Simulation summary

* intermetallic PtCu2Al (F-43m): DFT-PBEsol volume 13 Å³/atom
* intermetallic TaNi5 (Cmmm), under biaxial strain of -2.25% in the (001) plane: PET-OMat-S (machine-learned potential) volume 12 Å³/atom
* CaRh2InSi (I4mm), at 5 GPa: PET-MAD-S 1.6 (machine-learned potential) volume 18 Å³/atom
* Tl2HSBr (P21/m): DFT-PBEsol volume 25 Å³/atom
* Heusler MnRu2Sb: DFT-PBEsol volume 15 Å³/atom
* TaVO5 (P-1): DFT (r2SCAN) volume 11 Å³/atom; vs lab value: TaVO5 (Pnma): volume = 16.19 Å³/atom (diffraction)
* β-MoB2 (R-3m), under 5 GPa pressure: PET-MAD-S 1.6 (machine-learned potential) volume 9 Å³/atom; vs lab value: MoB2 (P6/mmm) at ambient pressure: volume = 8.14 Å³/atom (diffraction)
* K3SbTe3 (R3m): MS2 volume 39 Å³/atom; vs lab value: K3SbTe3 (P213): volume = 40.09 Å³/atom (diffraction)
* CdPdAu6 (I4/mmm), at 6 GPa: DFT-PBEsol volume 16 Å³/atom
* ZrTiS3Se (Cm): HSE06+D3(BJ) volume 20 Å³/atom
* intermetallic MgLu3Y2 (P4/mmm): rev-vdW-DF2 volume 28 Å³/atom
* Ag2In2SeSTe2 (C2): r2SCAN0 volume 30 Å³/atom